DFT results

When C6H12Se2 in P-1, No. 2 (under 1.5 GPa pressure) is calculated with rVV10, the atomic volume is 9.3 A^3/atom.
When W3ZrS7Te in P3m1, No. 156 (+0.8% equibiaxial strain in (0001)) is calculated with r2SCAN+D3(BJ), the atomic volume is 20.0 A^3/atom.
When LaYBi2 in P4/mmm, No. 123 is calculated with DFT (LDA), the atomic volume is 32.0 A^3/atom.
When C18H10Cl2O2S2 in P-1, No. 2 is calculated with PET-MAD-S 1.6+D3(BJ) (machine-learned potential), the atomic volume is 11.1 A^3/atom. When it is measured, the volume is 11.20 Å³/atom (130 K, diffraction).
We ran DFT (r2SCAN) on In5PSb4 in Cmmm, No. 65 (under 1 GPa pressure) and found that its atomic volume is 26.9 A^3/atom.
When MgCdCu2Te4 in I-4m2, No. 119 is calculated with DFT-PBEsol, the atomic volume is 23.2 A^3/atom.
We ran r2SCAN+D3(BJ) on VPd6In in P4/mmm, No. 123 (under 10 GPa pressure) and found that its atomic volume is 14.2 A^3/atom.
We ran PET-OMAD-S (machine-learned potential) on Hf5VC6 in C2/m, No. 12 and found that its atomic volume is 11.6 A^3/atom.
When CsRbSnI6 in P42/mmc, No. 131 is calculated with PET-OMat-S (machine-learned potential), the atomic volume is 47.7 A^3/atom.
When YUO4 in P4/mmm, No. 123 (+0.8% equibiaxial strain in (001)) is calculated with DFT-PBEsol, the atomic volume is 12.5 A^3/atom.
When Ba3SSe2 in Immm is calculated with DFT (r2SCAN), the atomic volume is 35.5 A^3/atom.
When NaLiSc2S4 in P3m1, No. 156 (under 16 GPa pressure) is calculated with hybrid DFT (HSE06), the atomic volume is 15.9 A^3/atom.
We ran DFT-PBEsol on GeSiCSn in I212121, No. 24 (+2% strain applied along the [010] axis) and found that its atomic volume is 17.9 A^3/atom.
When Ag3Mn3VS8 in R-3m, No. 166 is calculated with SevenNet-l3i5 (machine-learned potential), the atomic volume is 18.8 A^3/atom.
We ran DFT (r2SCAN) on D022 VPt3 in I4/mmm (+2.4% biaxial strain in the (001) plane) (remark: doubtful) and found that its atomic volume is 15.1 A^3/atom. As measured, unstrained VPt3 (I4/mmm) has a volume of 14.58 Å³/atom (diffraction).
We ran HSE06+D3(BJ) on NbSn2Te3SSe2 in Cm, No. 8 and found that its atomic volume is 26.6 A^3/atom.
When Cu3I2ClBr6 in C2/m is calculated with SOGGA, the atomic volume is 25.1 A^3/atom.
When SnGe8C7 in P3m1 is calculated with r2SCAN+rVV10, the atomic volume is 14.4 A^3/atom.
When B3AlP3As in Pmm2, No. 25 is calculated with SCAN+rVV10, the atomic volume is 14.0 A^3/atom.
When MgZn3Se4 in P-43m, No. 215 is calculated with HISS, the atomic volume is 23.5 A^3/atom.
When Hg4SSeTe2 in Ama2, No. 40 is calculated with DFT-PBEsol, the atomic volume is 30.8 A^3/atom.
When LiS8 in Cm, No. 8 is calculated with DFT-PBEsol, the atomic volume is 20.7 A^3/atom.
We ran r2SCAN+rVV10 on ZrTiV3Pt in R3m, No. 160 and found that its atomic volume is 15.7 A^3/atom.
We ran PET-OMat-S (machine-learned potential) on MgAg2HfSe4 in I-4, No. 82 and found that its atomic volume is 27.9 A^3/atom.
We ran DFT-PBEsol on LiLuO2 in I41/amd, No. 141 and found that its atomic volume is 11.7 A^3/atom.
We ran DFT (r2SCAN) on ScRh in P4/mmm, No. 123 and found that its atomic volume is 16.5 A^3/atom. Measurements on ScRh (Pm-3m) find a volume of 16.45 Å³/atom (diffraction).
When Ta4Se3S5 in R3m is calculated with rVV10, the atomic volume is 21.5 A^3/atom.
We ran DFT (r2SCAN) on Cs4In4As3P in P1 and found that its atomic volume is 35.3 A^3/atom.
When CsAuHgTe2 in Cmme is calculated with DFT-PBEsol, the atomic volume is 36.0 A^3/atom.
We ran DFT (r2SCAN) on Ti5Al2C3 MAX phase (+1% strain applied along the [11-20] axis) and found that its atomic volume is 13.2 A^3/atom.
When MoWPt4 in C2/m, No. 12 (-1.6% equibiaxial strain in (100)) is calculated with PET-MAD-S 1.6 (machine-learned potential), the atomic volume is 14.8 A^3/atom.
When Ti3Ag in Pm-3m, No. 221 is calculated with MACE-MPA-0 (machine-learned potential), the atomic volume is 17.1 A^3/atom. Measurements on Ti3Ag (P4/mmm) find a volume of 17.31 Å³/atom (diffraction).